Simulation summary

rhombohedral Bi(0001) slab, 3.8 Å film
functional: DFT (LDA)
ionization potential (IP): 4.9 eV

Mo2Te3S in Cm, monoclinic, atomically thin sheet, 1 layer
functional: vdW-DF-C09
remark: doubtful
ionization potential (IP): 5.3 eV

Ga3Al2P2As3(100) slab in Imm2, orthorhombic, 4.0 Å film
functional: DFT (LDA)
ionization potential (IP): 5.6 eV

potassium sodium chloride K4NaCl5 in Immm, orthorhombic, (010)-oriented surface, 6.2 Å film
functional: HSE06@PBE
ionization potential (IP): 7.2 eV

SnGe4SeTe4(11-20) slab in R3m, rhombohedral, 8.4 Å film
functional: HSE03
ionization potential (IP): 5.0 eV

magnesium cadmium oxide Mg3Cd2O5 in Immm, orthorhombic, (010)-oriented surface, 8.9 Å film
functional: r2SCAN+D3(BJ)-ATM
ionization potential (IP): 5.2 eV

α-PtO2 in P-3m1, sheet, 5 layers
functional: PBE+D3(BJ)
ionization potential (IP): 6.9 eV

Ga5P4As in Cm, (010) surface, 5.9 Å film
functional: DFT-PBE
ionization potential (IP): 5.3 eV

Sb2Se3 in Pnma, orthorhombic, atomically thin sheet, 1 layer
functional: r2SCAN+D4
ionization potential (IP): 5.3 eV
measured: Sb2Se3 (orthorhombic, Pbnm setting, Pnma): ionisation energy 5.13 eV ((100) face, XPS valence band edge and secondary electron cut-off)

bismuth antimonide BiSb in R3m, rhombohedral, (11-20)-oriented surface, 11.1 Å film
functional: WC
ionization potential (IP): 4.4 eV

Mo3SSe4Te in Cm, monoclinic, atomically thin sheet, 2 layers
functional: DFT (LDA)
remark: doubtful
ionization potential (IP): 5.6 eV

CdZnTe2 in P3m1, (11-20) surface, 9.0 Å film
functional: PW91
ionization potential (IP): 5.5 eV

MoSSe in P-3m1, trigonal, atomically thin sheet, 3 layers
functional: PBE+D3(BJ)
remark: doubtful
ionization potential (IP): 5.2 eV

B1 NaF(001) slab, 11.7 Å film
functional: DFT-PBEsol
ionization potential (IP): 6.7 eV

HfTiCo2Sb2 in R3m, (11-20) surface, 4.2 Å film
functional: DFT-PBEsol
ionization potential (IP): 4.1 eV

MgSnO3, (0001) film, about 10 Å thick, with Cd for the outermost Mg
functional: DFT-PBE
ionization potential (IP): 5.8 eV

cesium cobalt fluoride Cs3CoF6 in Fm-3m, cubic, (110)-oriented surface, 10.2 Å film
functional: DFT-HSE06
remark: not the ground state; doubtful: the run may have ended in a false, metastable or unconverged electronic or spin state
ionization potential (IP): 6.6 eV

MgGeN2(11-20) slab in P3m1, trigonal, 9.7 Å film
functional: PBE+D3
ionization potential (IP): 4.8 eV

BN in Fmm2, orthorhombic, atomically thin sheet, 1 layer
functional: revPBE
ionization potential (IP): 5.7 eV

In3P2As(100) slab in I-4m2, tetragonal, 6.3 Å film
functional: HSE06@PBE
ionization potential (IP): 5.4 eV

Cr2ICl2Br3, atomically thin sheet
functional: DFT-PBE
ionization potential (IP): 6.2 eV

In6TeSe3S2, P on the S site in a sheet, 1 in 6
functional: HSE06@PBE
remark: doubtful
ionization potential (IP): 6.2 eV

gallium aluminum arsenide Ga2AlAs3 in P3m1, trigonal, (11-20)-oriented surface, 4.1 Å film
functional: HSE06@PBE
ionization potential (IP): 5.8 eV

In2SeS in R3m, sheet, 4 layers
functional: DFT-r2SCAN
remark: doubtful
ionization potential (IP): 6.1 eV